Computed values

- rutile SnO2, at 4.5 GPa: DFT-PBE unit-cell edge length a 4.768 Å, unit cell dimension c 3.216 Å, density 6.847 g/cm³, nearest-neighbor distance averaged over all atoms 2.064 Å, average distance from the Sn site to its 6 nearest neighbors 2.070 Å; vs measured: SnO2 (P42/mnm) at ambient pressure: a = 4.72, c = 3.17 Å, density 6.95 g/cm³ (298 K)
- fcc Cu: DFT-PBEsol unit-cell edge length a 3.572 Å, density 9.263 g/cm³, nearest-neighbor distance averaged over all atoms 2.526 Å; vs measured: a = 3.615 Å (fcc), density 8.96 g/cm³ (cubic, 298 K)
- PbFI, 2D form: DFT-PBE unit-cell edge length a 4.216 Å, nearest-neighbor distance averaged over all atoms 2.855 Å, separation of the outermost nuclei along the surface normal 6.258 Å, shortest I–X distance (X in the first shell) 3.402 Å, largest I–ligand distance in the first coordination shell 3.773 Å
- FeInSr3O6 [R-3c]: PBE+U unit-cell edge length a 9.848 Å, unit cell dimension c 11.32 Å
- Au6CSi2 [P-62m], at 8 GPa: DFT-PBEsol unit-cell edge length a 7.529 Å, unit cell dimension c 2.767 Å, density 15.28 g/cm³, nearest-neighbor distance averaged over all atoms 2.444 Å, shortest C–X distance (X in the first shell) 2.226 Å, largest C–ligand distance in the first coordination shell 2.226 Å
- Si [Ia-3]: DFT-PBE unit-cell edge length a 6.661 Å, density 2.525 g/cm³, nearest-neighbor distance averaged over all atoms 2.335 Å, shortest Si–X distance (X in the first shell) 2.335 Å, largest Si–ligand distance in the first coordination shell 2.397 Å; vs measured: a = 6.62 Å (Si (III), bcc, metastable at atmospheric pressure, recovered after decompression), density 2.559 g/cm³ (Si-III (gamma), cubic, metastable, after pressure release)
- Al2B4N5P [P3m1], at 3 GPa: r2SCAN+D3(BJ) unit-cell edge length a 2.838 Å, unit cell dimension c 19.01 Å, density 2.482 g/cm³, nearest-neighbor distance averaged over all atoms 1.654 Å, shortest Al–X distance (X in the first shell) 1.646 Å, largest Al–ligand distance in the first coordination shell 1.659 Å
- Ni6CoPd [R-3m], at 20 GPa: DFT-PBEsol unit-cell edge length a 3.866 Å, unit cell dimension c 19.00 Å, density 10.48 g/cm³, nearest-neighbor distance averaged over all atoms 2.313 Å, shortest Ni–X distance (X in the first shell) 2.282 Å, largest Ni–ligand distance in the first coordination shell 2.848 Å
- AgV3O8 [P21/m]: PBE+U unit-cell edge length a 7.453 Å, lattice constant b 3.641 Å, unit cell dimension c 12.25 Å, cell angle beta (conventional cell) 106.9 degrees
- ordered Si0.5Sn0.5 [I-4m2]: DFT (r2SCAN) unit-cell edge length a 5.320 Å, unit cell dimension c 3.044 Å, density 5.659 g/cm³, nearest-neighbor distance averaged over all atoms 2.767 Å
- AlGa2As3 [P3m1], under biaxial strain of -0.75% in the (0001) plane: DFT-PBEsol unit-cell edge length a 3.979 Å, unit cell dimension c 19.69 Å, density 4.811 g/cm³, nearest-neighbor distance averaged over all atoms 2.443 Å, shortest Al–X distance (X in the first shell) 2.442 Å, largest Al–ligand distance in the first coordination shell 2.458 Å
- ZrReS3Te [P3m1], +1.2% biaxial strain in the (0001) plane: PBE+D3(BJ) unit-cell edge length a 3.433 Å, unit cell dimension c 12.40 Å, density 6.578 g/cm³, nearest-neighbor distance averaged over all atoms 2.533 Å, shortest Te–X distance (X in the first shell) 2.924 Å, largest Te–ligand distance in the first coordination shell 2.924 Å
- InCu2LaO4 [C2/m], under biaxial strain of -1% in the (001) plane: DFT-PBE unit-cell edge length a 11.57 Å, lattice constant b 3.607 Å, unit cell dimension c 6.309 Å, density 5.683 g/cm³, nearest-neighbor distance averaged over all atoms 1.940 Å, shortest In–X distance (X in the first shell) 2.200 Å
- Fe4GeSi3 [R3]: DFT-PBE unit-cell edge length a 6.368 Å, unit cell dimension c 7.872 Å, density 6.853 g/cm³, nearest-neighbor distance averaged over all atoms 2.304 Å, shortest Si–X distance (X in the first shell) 2.292 Å, largest Si–ligand distance in the first coordination shell 2.823 Å
- ordered In0.75Ga0.25As [R3m], under biaxial strain of -0.8% in the (0001) plane: DFT (r2SCAN) unit-cell edge length a 4.210 Å, unit cell dimension c 41.84 Å, density 5.537 g/cm³, nearest-neighbor distance averaged over all atoms 2.561 Å, shortest Ga–X distance (X in the first shell) 2.452 Å, largest Ga–ligand distance in the first coordination shell 2.543 Å
- Sn2Cu5Te7 [C2]: DFT-PBEsol unit-cell edge length a 13.47 Å, lattice constant b 6.019 Å, unit cell dimension c 9.521 Å, density 6.291 g/cm³, nearest-neighbor distance averaged over all atoms 2.571 Å, cell angle beta (conventional cell) 98.07 degrees; vs measured: a = 13.549, b = 6.052, c = 9.568 Å (on the paper's own axes)